First-principles data

formula; space group; case; measured; theory; remark; result
Nb4V2Mo3; P-3m1; -1% biaxial strain in the (0001) plane; -; DFT (r2SCAN); doubtful; ΔE vs. the undeformed cell 1.924 meV per atom
Al₄B₃As₇; No. 44; -; -; DFT-PBEsol; -; incompressibility 91 GPa
Cr2Al; P-3m1; spins up-up-down; -; OFR2; -; mean atomic volume 12 A^3/atom
cubic BaSnO3; Pm-3m; at 2 GPa; "BaSnO3 (Pm-3m) at ambient pressure: Poisson's ratio 0.221 (polycrystal, 95% dense, ultrasonic pulse-echo); BaSnO3 (cubic, Pm-3m) at ambient pressure: shear modulus 99.9 GPa (ceramic), Young's modulus 244 GPa (ceramic)"; vdW-DF2; -; "Voigt–Reuss–Hill shear modulus 85.84 GPa; Young's modulus (Voigt–Reuss–Hill average) 210.4 GPa; stiffness matrix element C11 237.8 GPa; stiffness matrix element C12 72.56 GPa; stiffness matrix element C44 88.03 GPa; Poisson's ratio from the Hill-averaged bulk and shear moduli 0.225"
Hg5ZnS2Te4; P3m1; -; -; DFT-PBEsol; doubtful; unit-cell parameter c 21.61 angstrom
AgGaTe2; I-42d; at 1 GPa; AgGaTe2 (chalcopyrite, I-42d) at ambient pressure: band gap 1.32 eV (300 K); MS0; -; theoretical direct gap Eg,dir 0.494 eV
Mg₃Al₂O₆; No. 160; -; -; rigid-ion Morse (force field); -; incompressibility 172 GPa
Pb₂Mg₆Se₄Te₃S; No. 42; under biaxial strain of -3% in the (001) plane; -; CHGNet 0.3.0 (machine-learned potential); -; mean atomic volume 31 A^3/atom
Mn₃NbCd₈; No. 156; at 10 GPa; -; SOGGA; -; "N(E) within ~0.4 eV of EF 0.579 states/eV per atom; DOS spin polarization near EF -29.88 %; largest local spin magnetic moment μ_spin 3.806 μB"
CoAgSn6; R-3; -; -; SevenNet-0 (machine-learned potential); -; lowest Γ-point phonon frequency excluding acoustic modes (imaginary reported as negative) 35.95 1/cm
NbSn₂SSe₅; No. 156; at 6 GPa; -; rev-vdW-DF2; -; N(E) within ~0.2 eV of EF 0.257 states/eV per atom
TbPd4Au; F-43m; -; -; SevenNet-0 (machine-learned potential); without LO-TO splitting; highest-frequency Γ mode without LO–TO splitting 275 1/cm
LaSeF; P63/mmc; +2% biaxial strain in the (0001) plane, other dimensions held; -; DFT-PBEsol; -; "nearest-neighbor distance averaged over all atoms 2.703 angstrom; d_min(La–first shell) 2.459 angstrom; d_max from La to its first coordination shell 2.459 angstrom"
Ba₅Bi₂OSe; No. 123; -; -; SCAN; -; ΔHf -1.8 eV per atom
Li₂PbGeS₃Se; No. 8; -; -; DFT (r2SCAN); -; electron effective mass m* 0.40 m₀
Be₃CdCu₃S₇; No. 160; -; -; DFT (r2SCAN); -; N(E) within ~0.4 eV of EF 0.439 states/eV per atom
HfZrPt₁₂In₂; No. 139; under biaxial strain of +1.5% in the (110) plane; -; HSE12s; -; theoretical band gap 0.0 eV
Sc₂Zn; No. 139; -; -; DFT-PBEsol; -; mean atomic volume 20 A^3/atom
Sr2Cu2O5; Pbam; +1.2% uniaxial strain along [100]; -; hybrid DFT (HSE06); -; mean atomic volume 12 A^3/atom
Mo₃VSe₄Te₄; No. 6; -; -; r²SCAN+rVV10; -; N(E) within ~0.4 eV of EF 0.354 states/eV per atom
BaReF₆; No. 166; -; -; hybrid DFT (HSE06); -; theoretical band gap 4.1 eV
VZnHgGa; No. 139; -; -; vdW-DF3-opt1; -; N(E) within ~0.4 eV of EF 0.613 states/eV per atom
rhombohedral KNbO3; R3m; -1.5% biaxial strain in the (11-20) plane; -; r²SCAN+D3(BJ); -; electron effective mass m* 0.52 m₀
KTlPb₂Br₆; No. 146; -; -; DFT (LDA); -; hole conductivity effective mass (directional harmonic mean) 0.401 m₀
Heusler TiNi2Ga; Fm-3m; -; -; r²SCAN-L; -; "N(E) within ~0.2 eV of EF 0.837 states/eV per atom; average electron speed at the Fermi level 2.869 10⁵ m/s"
In₂PSb; No. 115; at 4.5 GPa; -; DFT (LDA); -; mean atomic volume 22 A^3/atom
AlSn2TaO6; Fm-3m; -; -; DFT-PBEsol; -; mean atomic volume 12 A^3/atom
AgCd₂InS₄; No. 121; -; -; DFT (r2SCAN); without LO-TO splitting; highest-frequency Γ mode without LO–TO splitting 313 1/cm
Mo₂P; No. 140; -; -; DFT-PBEsol; -; ΔHf -0.4 eV per atom
ThCu₂As₂; No. 164; -; -; MACE-MPA-0 (machine-learned potential); without LO-TO splitting; highest-frequency Γ mode without LO–TO splitting 181 1/cm
MgCd₂Te₃; No. 5; strained +3% in shear between [100] and [010]; -; hybrid DFT (HSE06); -; theoretical band gap 1.5 eV
In₄Al₂SbAs₅; No. 156; -; -; DFT (r2SCAN); -; "Voigt–Reuss–Hill shear modulus 29.66 GPa; Young's modulus (Voigt–Reuss–Hill average) 76.14 GPa; stiffness matrix element C11 99.69 GPa; stiffness matrix element C12 42.20 GPa; stiffness matrix element C13 30.39 GPa; stiffness matrix element C33 122.2 GPa"